In4GaP4As (I-4m2), (100) surface, 8.2 Å film | r2SCAN | valence band maximum below the vacuum level: 5.3 eV
SrScAgSSe2 (Cmcm), (110) surface, 11.5 Å film | r2SCAN | valence band maximum below the vacuum level: 5.1 eV
NaRhS₂ (P3̄m1, No. 164), (112̄0) surface, 7.2 Å film | HSE12s | valence band maximum below the vacuum level: 5.4 eV
NaC (Immm, No. 71), (010) surface, 8.1 Å film | r2SCAN | valence band maximum below the vacuum level: 5.3 eV
K2AgAuS2 (C2/m), (010) surface, 12.6 Å film | LDA | valence band maximum below the vacuum level: 4.9 eV
CaZnO2 (Pnma), (001) surface, 16.0 Å film | HSE06 | valence band maximum below the vacuum level: 7.0 eV
ZnWN₂ (P6₃/mmc, No. 194), (112̄0) surface, 4.3 Å film | LDA | valence band maximum below the vacuum level: 4.4 eV
Cs₂NbSeCl₅ (I4mm, No. 107), (100) surface, 3.6 Å film | r2SCAN | valence band maximum below the vacuum level: 6.4 eV
Re₂STe₃ (P1̄, No. 2), 2D slab, 1 layer | mTASK | valence band maximum below the vacuum level: 4.7 eV
LiAg3Cl4 (I-42m), (100) surface, 14.5 Å film | r2SCAN | valence band maximum below the vacuum level: 7.5 eV
Tl₂ZnF₄ (I4/mmm, No. 139), (100) surface, 8.2 Å film | r2SCAN+SOC | valence band maximum below the vacuum level: 6.6 eV
Sr₃SiO (Pnma, No. 62), (100) surface, 7.1 Å film | r2SCAN | valence band maximum below the vacuum level: 2.0 eV
InBSb₂ (P3m1, No. 156), (112̄0) surface, 8.1 Å film | PBEsol | valence band maximum below the vacuum level: 4.4 eV
GaO (Immm, No. 71), (010) surface, 7.9 Å film | HSE06 | valence band maximum below the vacuum level: 5.9 eV
K₂CdCl₄ (C2/m, No. 12), (100) surface, 22.9 Å film | r2SCAN | valence band maximum below the vacuum level: 6.4 eV
Rb₂HOBr (P2₁/m, No. 11), (010) surface, 11.0 Å film | HSE06 | valence band maximum below the vacuum level: 5.5 eV
NaAuI₃ (C2/m, No. 12), (100) surface, 11.0 Å film | WC | valence band maximum below the vacuum level: 5.7 eV
InGeS₃, Te_{S} in a sheet, 16.7% Te | HISS (remark: doubtful) | valence band maximum below the vacuum level: 6.9 eV
MgPbBr₄ (P2/m, No. 10), 2D slab, 2 layers | r2SCAN+rVV10 | valence band maximum below the vacuum level: 6.9 eV
GeS (P3m1, No. 156), 2D slab, 1 layer | rVV10 (remark: doubtful) | valence band maximum below the vacuum level: 6.7 eV [measured: GeS (orthorhombic (GeS-type, Pnma)): ionisation energy 5.7 eV (photoemission)]
Ge₆SnTe₈ (R3̄, No. 148), 2D slab, 2 layers | r2SCAN+rVV10 | valence band maximum below the vacuum level: 5.2 eV
SrCuBi (R3m, No. 160), (112̄0) surface, 6.9 Å film | r2SCAN+SOC | valence band maximum below the vacuum level: 3.6 eV
tetragonal CaWO₄, (101) surface, 14.2 Å film | r2SCAN (remark: doubtful: the cell isn't fully relaxed) | valence band maximum below the vacuum level: 6.4 eV
PbTe2 (I4/mcm), (100) surface, 13.8 Å film | HSE06 | valence band maximum below the vacuum level: 5.0 eV